First-principles data

We ran hybrid DFT (HSE06) on cubic NbIrSi (F-43m, #216) and found that its volume per atom is 17.1 Å^3/atom. In the lab, NbIrSi (Pnma) shows a volume of 14.76 Å³/atom (diffraction).